DFT results

According to r2SCAN, kesterite-type MgCu2SnSe4 (+1.5% shear strain between [110] and [001]) (remark: without LO-TO splitting) has a top optical phonon of 285 cm⁻¹.
At the SevenNet-l3i5 (machine-learned potential) level, ordered In0.4Ga0.2Al0.4As (I-4m2, No. 119) (remark: without LO-TO splitting) shows a top optical phonon of 345 cm⁻¹.
According to r2SCAN+D3(BJ), SO3 (P21/c, No. 14) (remark: without LO-TO splitting) has a top optical phonon of 1527 cm⁻¹.
At the rVV10 level, NaF (I4/mmm, No. 139) (remark: doubtful: two programs disagree under rVV10; without LO-TO splitting) shows a top optical phonon of 302 cm⁻¹. Experimentally, NaF (Fm-3m) has a highest zone-centre phonon of 250.5 cm⁻¹.
According to PET-OMAD-S+D3(BJ) (machine-learned potential), HfSSe (P3m1, No. 156) (at 1.5 GPa) (remark: without LO-TO splitting) has a top optical phonon of 335 cm⁻¹.
At the PBEsol level, CoIr3Sb4Te4 (R3, No. 146) (+2.4% biaxial strain in the (0001) plane, other dimensions held) (remark: without LO-TO splitting) shows a top optical phonon of 216 cm⁻¹.
According to PBEsol, Zr3ScAg4 (I4mm) (remark: without LO-TO splitting) has a top optical phonon of 233 cm⁻¹.
According to PET-OMAD-S (machine-learned potential), AlN (R3m, No. 160) (remark: without LO-TO splitting) has a top optical phonon of 836 cm⁻¹. In experiments on AlN (F-43m), the highest zone-centre phonon is 646 cm⁻¹ (film, infrared spectroscopic ellipsometry).
According to PET-MAD-S 1.6 (machine-learned potential), VCrB2 (Amm2, No. 38) (at 5 GPa) (remark: without LO-TO splitting) has a top optical phonon of 808 cm⁻¹.
At the MEAM (force field) level, Si3C2 (Cm, No. 8) (+0.8% biaxial strain in the (001) plane) (remark: doubtful: it relaxed to a cell whose proportions differ from the given one's by over 8%; without LO-TO splitting) shows a top optical phonon of 1244 cm⁻¹.
According to PBEsol, BaZrN2 (P4/nmm) (remark: without LO-TO splitting) has a top optical phonon of 705 cm⁻¹.
At the SOGGA level, alpha-YC2 (+1% biaxial strain in the (001) plane) (remark: without LO-TO splitting) shows a top optical phonon of 1640 cm⁻¹.